Computed values

Formula  Space group  System  Method  Remark  Result  lab value
TaNbO$_{5}$  Pmm2  Zr dopant on a Ta site (7-fold site), site fraction 1/4  DFT (PBE)  -  substitutional energy 0.34 eV  -
CsRbGeF6  F-43m  (110) surface, 12.7 Å film  HSE06@PBE  -  EA 1.86 eV  -
CoAuC2Se2  Pc  (010) surface, 5.6 Å film  DFT (PBE)  -  EA 4.41 eV  -
(100)-oriented NbWGe$_{2}$Si$_{2}$ surface  C2/m  12.2 Å slab  DFT (r2SCAN)  -  near-Fermi-level density of states (DOS, window half-width ≈ 0.2 eV) 0.497 states/eV per atom  -
Si2N2O  Cmc21  (010) surface, 5.5 Å film  hybrid DFT (HSE06)  -  VBM depth below vacuum 7.26 eV  -
(110)-oriented ReTe$_{2}$ surface  Pa$\bar{3}$  4.6 Å slab  DFT (PBEsol)  -  average nearest-neighbor distance 2.621 Å; film thickness measured between the outermost atomic centers 4.047 Å; minimum distance between any two atoms 2.578 Å  -
TiW$_{4}$  Fmmm  -  EAM (force field)  -  min. optical phonon freq. at Γ (imag. as negative) 61.06 cm⁻¹  -
Al$_{4}$PAs$_{2}$Sb  -  (11$\bar{2}$0)-oriented slab, ≈8-Å-thick layer, indices in the ordered crystal's lattice basis  PBE0@PBE  -  computed minimum vertical band gap 2.551 eV  -
WMoSe$_{4}$  Pmmn  nanosheet, number of layers: 2  hybrid DFT (HSE06)  -  computed minimum vertical band gap 1.838 eV  bulk WMoSe4 (alloy, P63/mmc): smallest direct gap = 1.56 eV (optical absorption at room temperature)
beta-Ga2O3  C2/m  (100) surface, 6.0 Å film  HSE06@PBE  -  VBM depth below vacuum 8.41 eV  -
(110)-oriented Mn$_{2}$GaAl surface  Pmmm  10.9 Å slab  DFT (r2SCAN)  -  work function Φ 4.64 eV  -
Nb$_{3}$CN$_{2}$  P$\bar{6}$m2  neutral C-site vacancy, simulation box of 24 atoms  DFT (PBE)  -  near-Fermi-level density of states (DOS, window half-width ≈ 0.4 eV) 0.334 states/eV per atom  -
CdI2-type FeBr$_{2}$  P$\bar{3}$m1  nanosheet, number of layers: 4  rev-vdW-DF2  -  near-Fermi-level density of states (DOS, window half-width ≈ 0.2 eV) 0.941 states/eV per atom; electron spin polarization in an energy window around E$_{F}$ -100 %; maximum local spin moment 3.452 μ_B  -
ReSTe  I-4m2  neutral S-on-Te antisite, 24-atom cell, from the pure elements  SevenNet-l3i5 (machine-learned potential)  -  formation enthalpy -0.18 eV  -
MgCdZn2S4  P3m1  neutral F interstitial, under +1.5% of biaxial strain in the (0001) plane, 32-atom cell, from the pure elements  SevenNet-0+D3(BJ) (machine-learned potential)  -  formation enthalpy -2.50 eV  -
ZrMoCS  P$\bar{6}$m2  -  DFT (PBEsol)  -  lattice parameter along the a axis 3.309 Å; lattice parameter c 11.59 Å  -
ScSi2TaO8  I-4m2  neutral Si vacancy (site 1 of 2), 36-atom cell, from the pure elements  vdW-DF-cx  doubtful: it includes the strain energy of another functional's geometry  formation enthalpy 11.53 eV  -
(100)-oriented GeSiO$_{4}$ surface  Pmn2$_{1}$  4.2 Å slab  DFT (PBEsol)  -  surface energy 2.39 J m-2  -
rock-salt NaF  -  -  rSCAN  doubtful: it includes the strain energy of another functional's geometry  E$_{f}$ -2.98 eV atom⁻¹  formation enthalpy = -136.6 kcal/mol (298 K)
Y$_{3}$LuO$_{6}$  Cm  -  DFT (PBEsol)  -  longitudinal acoustic velocity (polycrystalline average) 5.653 km s⁻¹; shear sound speed (polycrystalline) 2.669 km s⁻¹; elastic Debye temperature θ$_{D}$ 379.7 K  -
CoNiSi$_{4}$  -  (11$\bar{2}$0)-oriented slab, slab thickness ca. 9 Å, Miller indices {110} in the underlying cubic lattice, Ru substitution at the outermost Co positions  DFT (PBEsol)  -  near-Fermi-level density of states (DOS, window half-width ≈ 0.2 eV) 0.380 states/eV per atom  -
WMo6  C2/m  -  RPBE  -  computed bandgap 0.00 eV  -
(010)-oriented Ti$_{2}$CN surface  Cmmm  10.6 Å slab  DFT (r2SCAN)  -  computed bandgap 0.00 eV  -
BaAgBi  P63/mmc  Rb substituting for Ba, 1 in 8  r2SCAN+D4  -  substitutional energy 1.76 eV  -
Sc2InAlN4  C2/m  (010) surface, 6.4 Å film  PET-OMAD-S (machine-learned potential)  -  surface energy 2.17 J m-2  -
novgorodovaite (CaCH$_{2}$O$_{3}$Cl)  -  Mg dopant on a Ca site, site fraction 1/4  DFT (r2SCAN)  -  substitutional energy 2.15 eV  -
NaBiSn2O6  R3  -  DFT (PBEsol)  -  hole effective mass m$_{h}$* harmonically averaged over directions 1.702 m_e; G$_{Hill}$ 63.70 GPa; aggregate Young's modulus Y (VRH) 163.4 GPa; elastic modulus C$_{11}$ 230.6 GPa; elastic modulus C$_{12}$ 108.5 GPa; elastic modulus C$_{13}$ 73.92 GPa  -
(11$\bar{2}$0)-oriented SnGeSTe surface  R3m  8.3 Å slab  DFT (r2SCAN)  -  EA 3.97 eV  -
(010)-oriented TiPdSi$_{2}$ surface  Pmn2$_{1}$  17.2 Å slab  DFT (PBE)  doubtful: it includes the strain energy of another functional's geometry  surface energy 0.83 J m-2  -
(100)-oriented D023 HfAl$_{3}$ surface  I4/mmm  8.0 Å slab  r2SCAN+rVV10  doubtful: it includes the strain energy of another functional's geometry  surface energy 2.03 J m-2  -
(110)-oriented Ba$_{2}$Te$_{3}$ surface  I4$_{1}$md  7.0 Å slab  DFT (PBE)  -  computed minimum vertical band gap 0.741 eV  -
PtPdSe$_{4}$  P2$_{1}$/c  I dopant on a Se site (site 2 of 2), site fraction 1/16  DFT-LDA  doubtful: it includes the strain energy of another functional's geometry  substitutional energy 0.57 eV  -